Calculated properties

SevenNet-0 (machine-learned potential) predicts that MoIr (R-3m) (+4.5% biaxial strain in the (0001) plane) has an E$_{strain}$ of 73.43 meV per atom and an average of the two in-plane principal stresses (tension taken as positive) of 15.76 GPa.
WC predicts that Ga$_{2}$AlAsSb$_{2}$ (P3m1) (+1% (0001) biaxial strain) has a cell volume per atom of 27.3 A^3/atom.
GGA-PBEsol predicts that wurtzite MgTe (under biaxial strain of -3.6% in the (0001) plane, other dimensions fixed) has a static dielectric constant of 7.5. Experiment gives unstrained MgTe (β, wurtzite, P63mc) a static permittivity of 6.1.
PET-OMat-S (machine-learned potential) gives LaLuO3 (P3m1) (+2% biaxial strain in the (0001) plane, other dimensions held) an E$_{strain}$ of 12.05 meV per atom and an average of the two in-plane principal stresses (tension taken as positive) of 6.269 GPa.
LDA predicts that ordered WSe$_{0.5}$Te$_{1.5}$ (P3m1) (under biaxial strain of +3.6% in the (0001) plane, other dimensions fixed) has an E$_{strain}$ of 32.70 meV per atom and an average of the two in-plane principal stresses (tension taken as positive) of 6.043 GPa.
SevenNet-l3i5 (machine-learned potential) predicts that InGa$_{2}$Bi$_{3}$ (P3m1) (-1.6% (0001) biaxial strain) has a cell volume per atom of 35.1 A^3/atom.
rev-vdW-DF2 gives ordered Ta$_{1.5}$Nb$_{0.5}$O$_{5}$ (Amm2) (4.5 GPa) a calculated bandgap energy of 3.01 eV.
GGA-PBEsol predicts that rutile TiO$_{2}$ (remark: doubtful) has a static dielectric constant of 449.9. When TiO2 (P42/mnm) is measured, the static permittivity is 114 (rutile, pigment).
GGA-PBE predicts that ordered AlP$_{0.5}$As$_{0.5}$ (P3m1) (+1.5% uniaxial deformation along [11$\bar{2}$0], cell otherwise fixed) has a calculated E$_{g}$ (direct) of 2.144 eV.
r²SCAN predicts that Ag$_{2}$PdSn (Pm) (-1.5% (100) biaxial strain) has a unit cell dimension a of 5.325 angstrom, a lattice parameter b of 4.654 angstrom, a length of lattice vector c of 5.730 angstrom, a crystal density of 10.32 g/cc, a nearest-neighbor distance averaged over all atoms of 2.779 angstrom and a min. Sn–1NN distance of 2.736 angstrom.
PBE+D3(BJ) predicts that Janus SnSSe (P3m1) (0.5 GPa) (remark: without LO-TO splitting) has a highest phonon wavenumber at q = 0 (without LO–TO splitting) of 307 cm^-1.
GGA-PBEsol gives YTaO$_{4}$ (Cmmm) (remark: doubtful) a m$_{e}$* of 0.83 m_0.
GGA-PBEsol predicts that ordered PbSe$_{0.5}$Te$_{0.5}$ (P3m1) (remark: without LO-TO splitting) has a highest phonon wavenumber at q = 0 (without LO–TO splitting) of 121 cm^-1.
PBE0@PBE predicts that ordered GaP$_{0.25}$As$_{0.75}$ (Amm2) has a calculated E$_{g}$ (direct) of 2.249 eV. Experiment gives GaP0.25As0.75 (alloy, F-43m) a band gap of 1.72 eV (film, photoluminescence).
vdW-DF-cx predicts that ordered Hf$_{0.5}$Zr$_{0.5}$N (P$\bar{6}$m2) has an electronic DOS in a window of about ±0.2 eV centered on the Fermi energy of 0.263 states/eV per atom and a ⟨v$_{F}$⟩ of 6.317 10⁵ m/s.
GGA-PBEsol gives Cd4SSeTe2 (Pmm2, no. 25) (remark: doubtful: it includes the strain energy of another functional's geometry) a formation energy of -0.30 eV per atom.
GGA-PBE gives ordered Si$_{0.25}$Ge$_{0.75}$O$_{2}$ (C2) (+2% uniaxial deformation along [010], cell otherwise fixed) a calculated bandgap energy of 3.86 eV.
r²SCAN+D4 predicts that ordered InP$_{0.5}$As$_{0.5}$ (I$\bar{4}$2d) has a m$_{e}$* of 0.04 m_0.
r²SCAN gives ordered Ga$_{0.75}$Al$_{0.25}$Sb (P$\bar{4}$m2) a Debye temperature (elastic) of 276.1 K.
LDA gives a two-dimensional crystal of GeSb$_{2}$SeTe$_{3}$ (remark: doubtful) a CBM depth below vacuum of 4.98 eV.
PBE+SOC gives ordered NbAs$_{0.5}$P$_{0.5}$ (Imm2) (+2% (100) biaxial strain) (remark: doubtful: the k-mesh, or the interpolation on it, may be too coarse) a ⟨v$_{F}$⟩ of 3.380 10⁵ m/s.
HSE06@PBE predicts that ordered Sn$_{0.5}$Ge$_{0.5}$O$_{2}$ (P2$_{1}$/c) (-0.5% (001) biaxial strain) has a calculated E$_{g}$ (direct) of 2.905 eV.
MACE-MPA-0 (machine-learned potential) gives Fe$_{5}$Co$_{3}$B$_{4}$ (Cm) (under biaxial strain of -2.4% in the (010) plane, other dimensions fixed) an E$_{strain}$ of 19.46 meV per atom and an average of the two in-plane principal stresses (tension taken as positive) of -15.35 GPa.
GGA-PBEsol gives K$_{2}$SeBr$_{6}$ (Fm$\bar{3}$m) (+1.5% (001) biaxial strain) (remark: doubtful) a directionally averaged hole effective mass (harmonic mean) of 0.956 m_0.